compound  space group  method  result  lab value
Bi6PoTe2  No. 164  r2SCAN+D4  calculated min. direct gap 0.22 eV; calculated band gap including spin-orbit coupling 0.00 eV  -
Ga3AlN4  Pm  HSE06  calculated min. direct gap 3.73 eV; calculated band gap including spin-orbit coupling 3.73 eV; density ρ 5.45 g/cm³; energy relative to competing phases 4 meV atom⁻¹  Al0.25Ga0.75N (alloy): optical gap 4.2 eV (film, nanostructure, 10 K, approximate absorption edge, waveguide layer in GaN quantum dot heterostructure, photoluminescence excitation); Ga3AlN4 (alloy, P63mc): band gap 3.95 eV (film, 106 nm, 300 K, spectroscopic ellipsometry)
Hg3As2Se6  No. 217  HSE06  calculated min. direct gap 2.17 eV; calculated band gap including spin-orbit coupling 2.17 eV  -
Mg2Ti2XeF14  P-1  HSE06  calculated min. direct gap 4.93 eV  -
Lu3B5O12  No. 53  HSE06  calculated min. direct gap 7.24 eV; calculated band gap including spin-orbit coupling 7.17 eV  -
Sc2PbSe4  No. 166  vdW-DF3-opt2  calculated min. direct gap 1.41 eV  -
AlBi3O6  No. 36  r2SCANh  calculated min. direct gap 4.11 eV; calculated band gap including spin-orbit coupling 3.22 eV; density ρ 8.22 g/cm³; energy relative to competing phases 95 meV atom⁻¹  -
Sn4AlGaRb2  No. 4  HSE06  calculated min. direct gap 0.99 eV  -
NaCaTi2W2Co4GeAs5  Pm  HSE06  calculated min. direct gap 0.93 eV  -
InSCl  Pbca  HSE06  calculated min. direct gap 3.56 eV; density ρ 3.23 g/cm³; energy relative to competing phases 44 meV atom⁻¹  -
Sn5Cs2Si3B16N16F24  No. 1  HSE06  calculated min. direct gap 4.86 eV; density ρ 2.80 g/cm³  -
Al2CuSi2As5  No. 1  HSE06  calculated min. direct gap 1.89 eV  -